According to DFT (r2SCAN), RbTe [Pbam] (+0.8% uniaxial strain along [100]) has a hole mass (harmonic mean over directions) of 0.654 m_e, an energy relative to the unstrained cell of 0.135 meV/atom and a uniaxial stress, positive in tension of 0.132 GPa.

According to rVV10, C6H6BFO2 [P21/c] (+2% biaxial (010) strain at constant perpendicular cell length) (remark: doubtful) has an electron effective mass of 2.95 electron masses.

According to PET-OMat-S (machine-learned potential), Sc2CrPt9 [P4/mmm] has a volume of 15.7 Å³ per atom.

According to DFT (PBEsol), Y3RuSn3Ge2 [P-62m] (-1.5% uniaxial deformation along [1-100]) has a volume of 21.8 Å³ per atom.

At the DFT (r2SCAN) level, Mg4Be3S6Se [R3m] shows an electron effective mass of 0.42 electron masses.

At the DFT (PBEsol) level, WTi8 [I4/mmm] (same cell size and shape as WMo8) shows a computed band gap of 0.00 eV.

According to rVV10, CH4N2Se [Pmc21] (on the lattice of CH4N2S) (remark: doubtful: a control may not isolate what it is meant to, or may not be quite as described) has an electron effective mass of 1.50 electron masses.

According to GW (G0W0 from r²SCAN), dicalcium lead tetraoxide [I4/mmm] (same cell size and shape as Ca2ZrO4) has a computed smallest direct gap of 3.470 eV.

At the DFT (LDA) level, Hf4Fe3Pt [Pmmm] shows a density of states within about 0.2 eV of the Fermi level of 0.695 states/eV per atom, a spin polarisation near the Fermi level of 41.85 % and a largest spin moment on one atom of 0.756 μB.

At the BEEF-vdW level, C [R-3m] (+2.4% shear strain between [1-100] and [11-20]) (remark: doubtful: the cell may not be fully relaxed) shows an energy relative to the unstrained cell of 6.975 meV/atom and a shear stress of 9.461 GPa.

At the HISS level, NiAgPd2In2 [P3m1] ((11-20) in-plane biaxial strain of +2%) shows a volume of 16.5 Å³ per atom.

According to rev-vdW-DF2, MoSn2Se3Te3 [P3m1] has a formation energy of -0.17 eV per atom.

At the PET-OMat-S (machine-learned potential) level, PbHg2S2Se [Cmc21] shows a lowest optical phonon at the zone centre (negative if imaginary) of 22.82 cm⁻¹.

At the DFT (r2SCAN) level, In7N2P5 [I-4m2] shows a formation energy of -0.19 eV per atom.

At the DFT (PBEsol) level, Cu2CoI4 [Fmm2] shows a volume of 28.9 Å³ per atom.

According to mBEEF, Pb2SnO4 [I4/mmm] (on the lattice of Ba2SnO4) has a computed band gap of 2.50 eV.

At the DFT (PBEsol) level, Al4SnSb2Se [I-42m] shows a volume of 28.0 Å³ per atom.

At the DFT (r2SCAN) level, Ag2AlO4 [I41/a] (same cell size and shape as Ag2InO4) shows a computed band gap of 0.00 eV.

At the WC level, MoW2Se3Te3 [P3m1] (pressurized to 4 GPa) shows a computed band gap of 0.00 eV.

At the DFT (r2SCAN) level, TiAgAl3 [P3m1] (pressurized to 5 GPa) shows a computed band gap of 0.00 eV.

At the DFT (LDA) level, ordered PbSe0.5S0.5 [P-4m2] shows a formation energy of -0.27 eV per atom.

According to DFT (PBEsol), Hf3TiCr2Si4 [Amm2] has a volume of 15.2 Å³ per atom.

According to PET-MAD-S 1.6 (machine-learned potential), RbAgC2 [P42/mmc] has a formation energy of 0.29 eV per atom.

According to DFT (PBEsol), Mn2RhSe4 [C2/m] (spins parallel) has a magnetic moment of 0.78 μB per atom.

At the HSEsol level, HfRhP [Pnma] shows a volume of 14.5 Å³ per atom.

At the SevenNet-0 (machine-learned potential) level, Ti4FeRh [P4/mmm] shows a formation energy of -0.43 eV per atom.

At the SOGGA11 level, Pb2Cd4SSe5 [P3m1] shows an electron effective mass of 0.33 electron masses.

At the rev-vdW-DF2 level, MgIn2S4 [P63mc] shows a volume of 23.8 Å³ per atom. Experimentally, MgIn2S4 (Fd-3m) has a volume of 21.80 Å³/atom (diffraction).

At the PET-OMat-S (machine-learned potential) level, Zr2AuAl3 [R-3m] shows an elastic constant C44 of 78.20 GPa, a Poisson's ratio (Hill average) of 0.225, a longitudinal speed of sound in a polycrystal of 5.633 km/s, a transverse speed of sound in a polycrystal of 3.357 km/s and an elastic Debye temperature of 423.3 K.

According to hybrid DFT (HSE06), MnAl2HfO6 [R3] (remark: not the ground state) has a formation energy of -2.97 eV per atom.

At the hybrid DFT (HSE06) level, Pt4Cd3Al [I4/mmm] shows a lowest optical phonon at the zone centre (negative if imaginary) of 65.64 cm⁻¹.

At the MACE-MPA-0 (machine-learned potential) level, CoPt2AgAl4 [Pmmm] shows a shear modulus (Hill average) of 48.55 GPa, a Young's modulus (Hill average) of 132.8 GPa, a Poisson's ratio (Hill average) of 0.368, a longitudinal speed of sound in a polycrystal of 4.892 km/s, a transverse speed of sound in a polycrystal of 2.236 km/s and an elastic Debye temperature of 309.8 K.